Computed values

We ran DFT-r2SCAN on NaAg4Pb2O6 in P31m and found that its density is 8.08 g/cm³, its energy above competing phases is 29 meV/atom, its cohesive energy is 3.45 eV/atom and its states at Fermi level is 0.10 per eV per atom.
When YPt5Bi in R-3m is calculated with DFT-r2SCAN, the formation energy is -0.6 eV/atom.
When FePt₂AuO₆ in Cmmm, No. 65 is calculated with r2SCAN+U, the formation energy is -0.7 eV/atom.
We ran DFT-r2SCAN on NaLiPt₂Zn₄ in P4/mmm, No. 123 and found that its density is 9.73 g/cm³, its cohesive energy is 2.94 eV/atom and its states at Fermi level is 0.29 per eV per atom.
When SrBeF₄ in Fddd, No. 70 is calculated with r2SCAN+rVV10, the density is 3.62 g/cm³ and the cohesive energy is 5.49 eV/atom.
We ran G0W0 from r2SCAN on AlPS₄ in P-42c, No. 112 (start: r²SCAN) and found that its least direct gap by G0W0 from r2SCAN is 5.07 eV and its excess of the least direct gap over the band gap by G0W0 from r2SCAN is 0.35 eV.
When CsCl-type CsBr in Pm-3m is calculated with r2SCAN+rVV10, the volume is 39 Å³/atom.
When rhombohedral CrCl₃ is calculated with r2SCAN+U+rVV10 fit to orders, the magnon bandwidth by the fit to orders is 20 meV, the Curie-Weiss temperature by the fit to orders is 63 K and the spin-wave stiffness by the fit to orders is 19 meV Å². As measured, CrCl3 (R-3) has a highest magnon energy of 8 meV (at 5 K, by inelastic neutron scattering, on a single crystal). As measured, CrCl3 (phase not stated) has a Curie-Weiss temperature of 31 K (Curie-Weiss fit above about 100 K).
When Fe8H3 in Pbam is calculated with DFT-PBEsol, the formation energy is 0.0 eV/atom.
We ran constrained RPA (on r2SCAN's bands without spin) on Li₃RuO₄ in P2/c, No. 13 (bands: r2scan) and found that its repulsion U in the frontier d bands by constrained RPA is 3.1 eV, its Hund's coupling J in the frontier d bands by constrained RPA is 0.24 eV, its ratio U/W of the frontier d bands by constrained RPA is 2.40 and its ratio of the cost of moving an electron between two ions to its orbitals' spread by hopping is 3.09.
We ran DFT-r2SCAN on BaCd(N₃)₄ in I-42m, No. 121 and found that its magnetic moment is 0.0 μB/atom.
When BaSm₂PtO₅ in P4/mbm, No. 127 is calculated with DFT-r2SCAN, the volume is 15 Å³/atom. When it is measured, the volume is 14.64 Å³/atom (diffraction).